First-principles data

Experiment gives Cu2HgSnTe4 (I-42m) a thermal conductivity of 1.1 W/(m K) (295 K, less the electrons' part, lattice part). According to PBEsol, Cu2HgSnTe4 in I-42m, No. 121 has a lowest ω_opt(Γ) (< 0 if imaginary) of 36.15 cm^-1, a lattice thermal conductivity κL along c at room temperature of 2.542 W/(m·K) and a directionally averaged lattice thermal conductivity at room temperature without isotope scattering of 3.018 W/(m·K).